| Formula | Symmetry | System | Functional | Remark | Result | measured |
|---|---|---|---|---|---|---|
| B27-titanium monoboride | - | - | DFT (PBEsol) | - | θD^el 978.5 K | Debye temperature 662 K (calorimetric, traces of TiB2, low-temperature specific heat) |
| BaFBr | Pnma, orthorhombic | - | hybrid DFT (HSE06) | - | theoretical smallest valence-to-conduction band gap at the same k-point 5.996 eV | BaFBr (P4/nmm): optical gap 7.6 eV (excitation spectrum threshold) |
| SbBPAs | Pmm2, orthorhombic | - | PET-OMat-S (machine-learned potential) | - | volume 21.9 A^3/atom | - |
| calcium nitride fluoride | R-3m, rhombohedral | - | rev-vdW-DF2 | doubtful: it includes the strain energy of another functional's geometry | formation energy from the elements -2.20 eV per atom | - |
| ordered Mo₀.₅W₀.₅Ge₂ | Cmmm, orthorhombic | - | hybrid DFT (HSE06) | - | theoretical energy band gap 0.00 eV | - |
| RbCdLaF6 | P312 | - | SevenNet-0 (machine-learned potential) | - | formation energy from the elements -3.13 eV per atom | - |
| delafossite PdCoO₂ | - | at a pressure of 5 GPa | PBEsol+DMFT | - | maximum dynamically screened moment of a d shell in the paramagnetic state 0.052 Bohr magnetons; largest instantaneous d-shell moment m_inst 1.028 Bohr magnetons; mass enhancement factor 1.211 | - |
| In₃TiAl₂Sb₆ | Pmm2, orthorhombic | - | DFT (r2SCAN) | doubtful: the cell isn't fully relaxed | theoretical energy band gap 0.00 eV | - |
| Zr₅AlC₂ | P-6m2, hexagonal | - | DFT (r2SCAN) | - | N(E) within ~0.2 eV of EF 0.391 states/eV per atom | - |
| GaBiTeSe | Cm, monoclinic | - | SG4 | - | maximum zone-centre phonon frequency ω_max of the modelled cell 134.5 cm^-1 | - |
| CaCdGe | P4/nmm | - | hybrid DFT (HSE06) | - | N(E) within ~0.2 eV of EF 0.136 states/eV per atom; GH 31.81 GPa; VRH Young's modulus 79.11 GPa; C11 101.4 GPa; C12 20.67 GPa; C13 30.33 GPa | - |
| orthorhombic tridymite (silica) | C222₁, orthorhombic | -0.8% uniaxial strain parallel to [100] | SCAN+rVV10 | - | theoretical smallest valence-to-conduction band gap at the same k-point 6.243 eV | unstrained SiO2 (P42/mnm): optical gap 8.75 eV (single crystal, 290 K, optical absorption threshold) |
| MgHg5S3Se3 | P3m1 | - | DFT (r2SCAN) | - | formation energy from the elements -0.45 eV per atom | - |
| NbAu₅ | Cmmm, orthorhombic | -2.4% strain along the [001] axis, no transverse cell relaxation | MACE-MPA-0 (machine-learned potential) | doubtful: it relaxed to a cell whose proportions differ from the given one's by over 8%; without LO-TO splitting | ω_max(Γ) 157 cm^-1 | - |
| SrSc₂S₄ | I422, tetragonal | - | r2SCAN+D3(BJ)-ATM | - | volume 25.6 A^3/atom | SrSc2S4 (Pnma): volume 21.44 Å³/atom (diffraction) |
| C49 TiSi2 | Cmcm | - | DFT (LDA) | - | N(E) within ~0.2 eV of EF 0.260 states/eV per atom | - |